Simulation summary

PBEsol predicts that Li3VO4 (I-42m) has a bulk modulus B of 69 GPa.
PBEsol gives Sr2MnO3 (C2/c) (-1% biaxial strain in the (001) plane) (remark: not the ground state) a highest spin moment of any atom of 4.089 μ_B, a strain-induced change in total energy of 1.558 meV per atom and a mean in-plane stress σ<sub>∥</sub> (positive = tensile) of -1.491 GPa.
PBEsol gives Hf1 O5 Pb1 Si1 (#15) (remark: doubtful) an average electron effective mass of 1.38 mₑ.
PBEsol predicts that the Mo-Ir-Pt compound MoIr<sub>3</sub>Pt<sub>4</sub> (#139) has a N(E) within ~0.2 eV of E<sub>F</sub> of 1.159 states/eV per atom.
r2SCAN+D3(BJ) predicts that C<sub>7</sub>H<sub>8</sub>N<sub>4</sub>S (#4) (ε<sub>biax</sub> = -2% in the (001) plane) has a strain-induced change in total energy of 0.695 meV per atom and a mean in-plane stress σ<sub>∥</sub> (positive = tensile) of -0.596 GPa.
DD-RSH-CAM predicts that scheelite SrWO<sub>4</sub> (+3% [110] uniaxial strain, lateral dimensions fixed) has a theoretical E<sub>g</sub> (direct) of 7.795 eV.
HLE16 gives calcium bismuth zirconium oxide (CaBi<sub>2</sub>ZrO<sub>6</sub>) (#146) a theoretical E<sub>g</sub> (direct) of 4.284 eV.
LDA gives MnTl12 (Im-3) a theoretical band-gap energy of 0.00 eV.
PET-OMat-S (machine-learned potential) gives the Fe-Co-Mn compound Fe<sub>5</sub>CoMn<sub>6</sub> (#71) a polycrystalline shear modulus in the Voigt-Reuss-Hill approximation of 101.7 GPa, a Hill Young's modulus E<sub>H</sub> of 247.1 GPa, a Poisson's ratio ν<sub>H</sub> in the Hill approximation of 0.214, a longitudinal sound velocity v<sub>l</sub> (polycrystalline) of 5.779 km/s, a polycrystalline shear wave velocity of 3.484 km/s and a Debye temperature from elastic constants of 515.3 K.
PBEsol+DMFT predicts that Co2NiAl (Fm-3m) (+0.8% uniaxial strain along [111]) has a largest long-lived d-shell local moment in the paramagnetic state of 0.564 μ_B, a largest instantaneous d-electron local moment of 1.467 μ_B and an effective mass enhancement of 1.994.
optB88-vdW gives half-Heusler LiInSn a bulk modulus B of 32 GPa.
PBEsol+D3(BJ) gives Cd1 S2 Se3 Zn4 (#119) a formation enthalpy of -0.59 eV/atom.
PET-OMat-S+D3(BJ) (machine-learned potential) predicts that C<sub>14</sub>H<sub>8</sub>Hg<sub>2</sub>I<sub>4</sub>S<sub>6</sub> (#2) (ε<sub>biax</sub> = +0.75% in the (001) plane) has an average volume per atom of 17.9 Å^3/atom. Measurements on unstrained C14H8Hg2I4S6 (P-1) find a volume of 17.91 Å³/atom (100 K, diffraction).
HSE06 predicts that Mg2Zr4CN (P-3m1) (remark: doubtful: it includes the strain energy of another functional's geometry) has a formation enthalpy of -0.78 eV/atom.
MACE-MPA-0 (machine-learned potential) gives strontium rhodium oxide (SrRhO<sub>3</sub>) (#74) an average volume per atom of 12.7 Å^3/atom.
r2SCAN+D3(BJ) predicts that O3 Sb2 (#11) (remark: doubtful) has a direction-averaged hole mass m<sub>h</sub> (harmonic mean) of 1.190 mₑ.
r2SCAN predicts that Sr3TiFe2O9 (P4/mmm) (-0.8% uniaxial strain along [110]) has a N(E) within ~0.4 eV of E<sub>F</sub> of 0.108 states/eV per atom, a spin polarization near the Fermi level of 24.58 %, a highest spin moment of any atom of 3.404 μ_B, a strain-induced change in total energy of 0.714 meV per atom and a uniaxial stress (+ tensile, − compressive) of -2.243 GPa.
MS-B86bl gives YCuO3 (R-3c) a N(E) within ~0.2 eV of E<sub>F</sub> of 0.230 states/eV per atom.
r2SCAN gives titanium ruthenium germanide (TiRu<sub>4</sub>Ge<sub>3</sub>) (#139) an a of 4.262 angstrom, a unit-cell edge length c of 12.06 angstrom, a calculated density of 10.16 g/cm3 and an average nearest-neighbor distance of 2.590 angstrom.
PET-OMat-S (machine-learned potential) gives the La-Pd-Pt-Al compound La<sub>2</sub>Pd<sub>4</sub>Pt<sub>2</sub>Al (#12) an average volume per atom of 19.4 Å^3/atom.
HSE06 predicts that TaTiPt2 (P4/mmm) has a N(E) within ~0.2 eV of E<sub>F</sub> of 0.760 states/eV per atom and a Fermi velocity averaged over the Fermi surface of 6.057 10⁵ m/s.
PET-OMat-S (machine-learned potential) gives As1 In6 P3 Sb2 (#156) (uniaxial strain ε = +2% along [0001]) a strain-induced change in total energy of 2.649 meV per atom and a uniaxial stress (+ tensile, − compressive) of 1.471 GPa.
SOGGA11-X gives Mg1 S2 Se2 Zn3 (#35) a theoretical band-gap energy of 4.87 eV.
PBEsol predicts that sodium copper vanadium sulfide (NaCu<sub>2</sub>VS<sub>4</sub>) (#111) (uniaxial strain ε = +1.2% along [110]) has an average electron effective mass of 2.72 mₑ.
PBEsol predicts that pyrite-type GeN<sub>2</sub> has a strong-absorption onset (α = 10 μm⁻¹) of 3.458 eV, an optical reflectivity at a wavelength of 589 nm of 23.38 %, an index of refraction n for 589 nm light of 2.872, an absorption index k at 589 nm of 0.000, an index of refraction n for 193 nm light of 2.380 and an absorption index k at 193 nm of 1.742.
r2SCAN predicts that Ge2 Hf1 O8 Si1 (#47) has an average electron effective mass of 0.38 mₑ.
HSE12s gives vanadium telluride (VTe) (#63) a theoretical band-gap energy of 0.59 eV.
PBEsol gives the Co-Cu-Ag-Al compound CoCuAgAl<sub>3</sub> (#139) a bulk modulus B of 139 GPa.
r2SCAN predicts that C3 Si7 (#8) has a formation enthalpy of 0.12 eV/atom.
LDA predicts that the Hf-Ni-Ga compound Hf<sub>4</sub>NiGa (#124) has a N(E) within ~0.4 eV of E<sub>F</sub> of 1.167 states/eV per atom.
PBEsol predicts that Al3 Ba3 Ge2 Si1 Zn6 (#5) has a mean Ba-site bond distance (CN = 16) of 3.429 angstrom.
PBEsol gives manganese chromium gallium sulfide (Mn<sub>2</sub>Cr<sub>3</sub>GaS<sub>8</sub>) (#166) (remark: not the ground state) an average volume per atom of 17.9 Å^3/atom.